* MoRu₂ in #15: r²SCAN density of states within about 0.2 eV of the Fermi level 0.816 states/eV per atom
* B2 CuZr, biaxially strained by -0.75% in the (001) plane: LDA volume 16.3 Å³/atom
* Ta2O4S in C2/m: PBEsol lowest optical phonon at the zone centre (negative if imaginary) -316.4 cm⁻¹
* Sn₂GeSiO₈ in #35, biaxially strained by +2% in the (001) plane: AM05 calculated smallest direct gap 0.736 eV
* NiFeB in #46: PBE volume 9.0 Å³/atom
* MgGe₂SnO₅ in #156: optB88-vdW (remark: doubtful: it includes the strain energy of another functional's geometry) energy of formation -1.54 eV/atom
* zinc-blende SiC, biaxially strained by +1% in the (001) plane: MS2 volume 10.5 Å³/atom; vs expt.: unstrained SiC (F-43m): volume 10.35 Å³/atom (diffraction)
* ZnHgSTe in #160, at 2 gigapascals: PBE calculated band gap 0.00 eV
* NiCoRuSi₆ in #44, at 4 gigapascals: PET-OMat-S (machine-learned potential) volume 13.5 Å³/atom
* VTi₂HfO₈ in #47, uniaxial [001] strain of +2%, laterally clamped: PBEsol (remark: doubtful: the average over energy may be far from the value at the Fermi level itself, and can even change the other way) density of states within about 0.4 eV of the Fermi level 0.248 states/eV per atom
* InBPSb in #160: PBEsol lattice constant a 3.904 Å, lattice constant c 19.59 Å, density 5.365 g/cm³, mean distance to the nearest neighbour 2.189 Å
* pyrite-type CdS₂, ε_[111] = +1%, uniaxial: r²SCAN calculated smallest direct gap 1.790 eV
* GaAlP2 in Pmn21: r²SCAN+D4 shear modulus (Hill average) 54.74 GPa, Young's modulus (Hill average) 136.9 GPa, Poisson's ratio (Hill average) 0.250, Vickers hardness (empirical estimate) 8.266 GPa, longitudinal speed of sound in a polycrystal 7.101 km/s
* Sn3Ge3N8 in Pm, -2% biaxial strain in the (001) plane: PBEsol calculated smallest direct gap 0.779 eV
* NbMoN₂ in #187: PET-OMAD-S (machine-learned potential) (remark: without LO-TO splitting) top optical phonon 618 cm-1
* Al₄YN₅ in #87: PBEsol (remark: doubtful: it includes the strain energy of another functional's geometry) energy of formation -1.24 eV/atom
* SnSi₁₁ in #146, +4.5% biaxial strain in (0001), no Poisson relaxation: LDA calculated smallest direct gap 0.173 eV
* AlInSc₂O₆ in #146, +2% biaxial strain in (0001), no Poisson relaxation: mBJ calculated band gap 5.51 eV
* Cu₂Ni₂N in #123, ε_[110] = +1.6%, uniaxial: PBEsol volume 10.4 Å³/atom
* PbSiP₂ in #156, biaxially strained by -0.8% in the (0001) plane: PBE+D3(BJ) volume 25.0 Å³/atom
* MoWS₃Se in #156, biaxially strained by +1% in the (0001) plane: PBE0@PBE calculated band gap 1.85 eV
* TiMg₂SiO₆ in #146, ε_[0001] = +1%, uniaxial: r²SCAN (remark: doubtful: it includes the strain energy of another functional's geometry) energy relative to the unstrained cell 2.833 meV/atom
* ZnBeCd₃SeTe₄ in #21: r²SCAN energy of formation -0.55 eV/atom
* SiC2 in P-3m1, +1% biaxial strain in the (0001) plane, other dimensions held: PBEsol energy relative to the unstrained cell 2.493 meV/atom, mean in-plane stress, positive in tension 5.585 GPa